Na2O2 (P-62m): theory against experiment

Lattice constant c
- lab: 4.47 Å (hexagonal)
- lab: 4.46 Å (diffraction)
- calculated, r2SCANh: 4.425 Å
- calculated, revPBE: 4.598 Å
- calculated, r²SCAN: 4.435 Å
- calculated, PBE: 4.508 Å
- calculated, PBE+D3: 4.432 Å
- calculated, B3LYP: 4.482 Å
- calculated, rVV10: 4.465 Å
- calculated, BEEF-vdW: 4.54 Å
- calculated, revTPSS: 4.485 Å
- calculated, PBEsol: 4.437 Å
- calculated, LDA: 4.328 Å
- calculated, vdW-DF3-opt2: 4.447 Å
- calculated, HSE06: 4.452 Å
- calculated, PBE0: 4.451 Å

Highest zone-center phonon (calculated without LO-TO splitting)
- lab: 794 cm⁻¹ (powder, Raman)
- lab: 793 cm⁻¹ (powder, Raman spectroscopy)
- calculated, r2SCAN0: 944 cm⁻¹
- calculated, r2SCAN+rVV10: 866 cm⁻¹
- calculated, HSE06: 919 cm⁻¹
- calculated, PBEsol: 868.8 cm⁻¹
- calculated, r²SCAN: 861 cm⁻¹
- calculated, PBE: 827.9 cm⁻¹

Density
- lab: 2.6 g/cm³ (hexagonal)
- calculated, PBE: 2.524 g/cm³
- calculated, r2SCAN+rVV10: 2.71 g/cm³
- calculated, r2SCANh: 2.69 g/cm³
- calculated, HSE06: 2.63 g/cm³
- calculated, r2SCAN0: 2.73 g/cm³
- calculated, r²SCAN: 2.67 g/cm³
- calculated, PBEsol: 2.629 g/cm³